Calculated properties

We ran PBE+D3 on a two-dimensional crystal of In2SeS (space group R3m) (3L) (remark: doubtful) and found that its ionization potential is 5.95 eV. We ran DFT (PBEsol) on MoSi (space group P213) and found that its E_form is -0.43 eV per atom. When In3AlP4(11-20) (space group P3m1) (thickness t = 4.1 Å) is calculated with DFT (PBEsol), the computed smallest valence-to-conduction band gap at the same k-point is 2.043 eV. In the lab, In3AlP4 (alloy, P63mc) shows a band gap of 2.05 eV (nanostructure, 300 K, cathodoluminescence). We ran r2SCAN+rVV10 on a neutral vacancy on the O sublattice (V_O) in beta-BeO (32-atom simulation cell, O-rich chemical potentials) (remark: doubtful: it includes the strain energy of another functional's geometry) and found that its E_f is 8.03 eV. When KSn2AsBr2 (space group P-6m2) is calculated with DFT (PBEsol), the V/N is 30.1 Å3/atom. We ran DFT (PBEsol) on I-site S (S_I) in a sheet of LuTlPI (x_S = 11.1%) (remark: doubtful) and found that its work function is 5.27 eV. When Tl substituting for K in perovskite KNiF3 (space group Pm-3m) (1 in 6) is calculated with DFT (PBEsol), the ΔE_sub is 2.48 eV. We ran DFT (PBEsol) on the (11-20) surface of LiCuClBr (space group P3m1) (7.8 Å film) and found that its EA is 2.92 eV. We ran HSE06@PBE on SiO2(010) (space group Pna2_1) (thickness t = 7.1 Å) and found that its computed bandgap is 5.50 eV. In experiments on bulk SiO2 (amorphous, fused silica), the band gap is 8.9 eV. When the (110) surface of L10 NiPd (space group P4/mmm) (3.8 Å film) is calculated with r2SCAN meta-GGA (remark: doubtful: it includes the strain energy of another functional's geometry), the γ_surf is 1.90 J/m^2. We ran WC on P substituting for O (site 3 of 4) in Re2MoO9 (space group Cmmm) (1 in 18) and found that its density of states within about 0.4 eV of the Fermi energy is 0.384 states/eV per atom. We ran MACE-MPA-0+D3(BJ) (machine-learned potential) on Sn3GeSe8 (space group P2/m) and found that its E_form is -0.35 eV per atom. We ran DFT (PBE) on a neutral Se-on-S antisite (Se_S) in PtPdSe2S2 (space group P2_1/c) (24-atom supercell, referenced to the pure elements) (remark: doubtful: it includes the strain energy of another functional's geometry) and found that its E_f is 0.12 eV. We ran DFT (PBEsol) on In3GaSc2N6 (space group Cm) and found that its mean interatomic distance between scandium and its 4 nearest neighbouring atoms is 2.104 Å. We ran r2SCAN meta-GGA on ZnCdHg2S3Se (space group Pmm2) and found that its transverse acoustic velocity v_T in polycrystalline form is 1.691 km/s and its θ_D from elastic constants is 194.2 K. When the (10-11) surface of GeSb2Te4 (space group R-3m) (11.3 Å film) is calculated with DFT (PBEsol), the work function is 4.80 eV. When CoTi (space group Pm-3m) is calculated with DFT (PBEsol), the density of states within about 0.2 eV of the Fermi energy is 1.172 states/eV per atom and the average Fermi velocity is 3.252 10⁵ m/s. We ran r2SCAN meta-GGA on In-site Pb (Pb_In) in AuAg9In2 (space group P4/mmm) (1/4 substitution) (remark: doubtful) and found that its ΔE_sub is 0.71 eV. When a (110) surface slab of ScTaGaAl (slab thickness of about 7 Å, indexed in the ordered cell, Al atoms nearest the surface replaced with In) is calculated with DFT (PBEsol), the work function is 4.18 eV. We ran MACE-MPA-0 (machine-learned potential) on β-GaAlO3(100) (thickness t = 5.9 Å) and found that its γ_surf is 0.58 J/m^2. We ran r2SCAN meta-GGA on Th2SiGe(010) (space group Pmc2_1) (thickness t = 17.6 Å) and found that its work function is 3.34 eV. We ran DFT (PBEsol) on S-site N (N_S) (next to 1 Hg and 3 Zn) in MgHgZn2S4 (space group P3m1) (x_N = 25%) and found that its a-axis length is 3.667 Å, its c is 13.03 Å, its average bond length at the dopant site (4 nearest neighbors) is 2.142 Å and its change in average atomic volume is -11.87 %. We ran r2SCAN+D3(BJ) on a two-dimensional crystal of In4TeSe2S (space group Cm) (1-layer-thick film) (remark: doubtful) and found that its ionization potential is 5.83 eV. When BiTaTe4(100) (space group Pmn2_1) (thickness t = 7.7 Å) is calculated with HSE06 hybrid DFT, the computed bandgap is 0.99 eV. When Zr-site Nb (Nb_Zr) (site 1 of 2) in HfZr2TiSi4 (space group Pm) (x_Nb = 25%) is calculated with DFT (PBEsol), the density of states within about 0.4 eV of the Fermi energy is 0.376 states/eV per atom. When a neutral vacancy on the Sn sublattice (V_Sn) in SnO2 (space group I-42d) (24-site supercell) is calculated with AM05, the M_tot per cell is 4 μB and the largest local magnetic moment (spin contribution) is 1.022 μB. We ran r2SCAN meta-GGA on In3NAsSb(11-20) (space group P3m1) (thickness t = 8.3 Å) and found that its computed bandgap is 0.39 eV. We ran DFT-LDA on WTe2 (space group Pmn21) and found that its density of states within about 0.4 eV of the Fermi energy is 0.301 states/eV per atom. When zinc-blende HgTe(110) (thickness t = 9.4 Å) is calculated with DFT (PBE), the ionization potential is 5.00 eV. Experiment gives HgTe (F-43m) an ionisation energy of 5.5 eV (photoelectric threshold). We ran DFT (PBEsol) on Al5P2As3 (space group Imm2) and found that its computed widest gap in the density of states around E_F is 1.284 eV and its computed HOMO-LUMO energy gap ΔE_HL is 1.284 eV. We ran DFT (PBEsol) on SnSi5 (space group Imm2) and found that its V/N is 22.1 Å3/atom. When Cs2SnBr2I4 (space group Imm2) is calculated with DFT (PBEsol), the E_form is -1.22 eV per atom.